| crystal | space group | case | method | remark | result | experiment |
|---|---|---|---|---|---|---|
| Pt5Zn | P4/mmm | - | r2SCAN+SOC | - | enthalpy of formation -0.2 eV per atom | - |
| Pd3AgCu2 | P-3m1 | neutral Pd-on-Ag antisite, 54-atom cell, from the pure elements | PET-MAD-S 1.6 (machine-learned potential) | - | defect formation enthalpy ΔHf 0.0 eV | - |
| BaMg2Bi2 | I4/mmm | - | revTPSS | doubtful: it includes the strain energy of another functional's geometry | enthalpy of formation -0.6 eV per atom | - |
| Fe4Pt3Pd | P4/mmm | neutral Pd vacancy, 32-atom cell | TASK | - | mean density of states in a window of roughly ±0.4 eV centred on EF 0.592 states/eV per atom; electron spin polarization in an energy window around EF -60.82 %; net spin magnetic moment per cell 57.6 Bohr magnetons; largest local magnetic moment (spin contribution) 3.341 Bohr magnetons | - |
| SrIr2In9 | P6/mmm | V_Ir[0] center, 36-atom supercell, referenced to the pure elements | r2SCAN+D3(BJ)-ATM+SOC | doubtful: it includes the strain energy of another functional's geometry | defect formation enthalpy ΔHf 1.3 eV | - |
| Sn2Ge3SeTe4 | Cm | - | optPBE-vdW | - | calculated widest band gap in the vicinity of the Fermi level 0.436 eV; calculated HOMO-LUMO energy gap ΔEHL 0.436 eV | - |
| Na2AgAsS4 | Pmn21 | - | HSE06 | - | 50th-percentile optical transition energy 7.250 eV | - |
| NbAu2 | I4/mmm | - | PBEsol | doubtful | mean density of states in a window of roughly ±0.2 eV centred on EF 0.604 states/eV per atom; mean Fermi velocity ⟨vF⟩ 7.003 10⁵ m/s | - |
| Sr2ScZrO6 | C2/m | N_O center (3-fold site), substituted fraction x = 1/18 | PBEsol | - | substitutional energy 4.9 eV | - |
| Ag5Cu2(101) | I4/mmm | t_film = 11.3 Å | rMS-RPBEl | - | mean density of states in a window of roughly ±0.2 eV centred on EF 0.278 states/eV per atom | - |
| Ba2MgB2S6 | C2/m | - | HISS+SOC | - | calculated bandgap 3.2 eV | - |
| Sc10Sb3As5Se2 | Pm | - | BEEF-vdW | doubtful: it includes the strain energy of another functional's geometry | excess enthalpy over a mechanical mixture of I4/m Sc5Sb4Se and I4/m Sc5As4Se 24.09 meV/atom | - |
| Zr6VSb2 | P31m | Si_Sb center, substituted fraction x = 1/6 | PBEsol | - | mean density of states in a window of roughly ±0.4 eV centred on EF 0.875 states/eV per atom | - |
| Ba2SrIrO6 | C2/m | - | r2SCAN | - | magnetization M 0.3 μ_B/atom | - |
| YTaN2O | Pmc21 | - | HISS+SOC | - | calculated bandgap 4.2 eV | YTaN2O (alloy, Pnma): band gap 2.1 eV (diffuse reflectance) |
| TiNi2 | P63/mmc | (10-10) surface, 12.2 Å film | MEAM (force field) | - | E_surf 2.7 J/m² | - |